## PbInRh3Se2 in R-3m, no. 166
linear response in PBEsol results
electron-phonon coupling parameter λ_el-ph: 0.31

## Al2ZnNb in I4/mmm, no. 139
linear response in r²SCAN results
electron-phonon coupling parameter λ_el-ph: 0.16

## ZrCu5 in F-43m
linear response in PBEsol results
electron-phonon coupling parameter λ_el-ph: 0.47

## HfCuSi2 in P4/nmm
linear response in r²SCAN results
electron-phonon coupling parameter λ_el-ph: 0.38

## Ga3Pa in Pm-3m, no. 221
linear response in PBEsol results
electron-phonon coupling parameter λ_el-ph: 0.35

## Bi2Yb in Cmcm, no. 63
linear response in PBEsol results
electron-phonon coupling parameter λ_el-ph: 0.31
experiment: electron–phonon coupling constant 0.5 (by McMillan's formula, from Tc and Debye temperature)

## GaAgBa2 in Amm2, no. 38
linear response in PBEsol results
electron-phonon coupling parameter λ_el-ph: 0.69

## Al6TiSc in Fm-3m, no. 225
linear response in PBEsol results
electron-phonon coupling parameter λ_el-ph: 0.25